Computed values

Crystal & Space group & System & Functional & Remark & Formation energy per atom [eV/atom] & experimental value \\
\hline
SnSiO₄ & No. 164 & - & GGA-PBE & - & -1.6 & - \\
AlMgZr₄C₂ & No. 187 & - & PET-OMat-S (machine-learned potential) & - & -0.6 & - \\
bromargyrite (AgBr) & - & - & GGA-PBEsol & - & -0.4 & formation enthalpy -0.516 eV/atom (cubic, 293 K) \\
InCuAuCo & No. 216 & - & DFT-LDA & - & 0.0 & - \\
ZrPbO₃ & No. 99 & - & SevenNet-l3i5 (machine-learned potential) & - & -2.4 & - \\
ScBP₂ & No. 12 & - & GGA-PBEsol & - & -0.7 & - \\
zinc-blende ZnS & F-43m & - & LAK & doubtful: it includes the strain energy of another functional's geometry & -1.1 & formation enthalpy -206 kJ/mol (298 K, thermochemical tables) \\
Al₃GaSb₄ & No. 121 & - & DFT-LDA & - & -0.1 & - \\
AlGaIn₂N₄ & No. 156 & P3m1 order with 10% unlike pairs & PET-OMat-S (machine-learned potential) & - & -0.4 & - \\
Sc₃Y₂N₅ & No. 139 & - & MACE-MPA-0 (machine-learned potential) & - & -1.8 & - \\
MoZrN₂ & No. 187 & - & SevenNet-0 (machine-learned potential) & - & -0.9 & - \\
Al₂ZnS₄ & No. 82 & - & r2SCAN+rVV10 & doubtful: it includes the strain energy of another functional's geometry & -1.3 & - \\
ReSSe & No. 156 & - & DFT-LDA & doubtful: it includes the strain energy of another functional's geometry & -0.3 & - \\
MoW₂Nb & No. 12 & C2/m order with 44% unlike pairs & GGA-PBEsol & - & -0.1 & - \\
Si₃As₄ & No. 159 & - & PBEsol+D3 & doubtful: it includes the strain energy of another functional's geometry & 0.1 & - \\
V9Tc4P & P63/mmc & - & GGA-PBE & - & -0.1 & - \\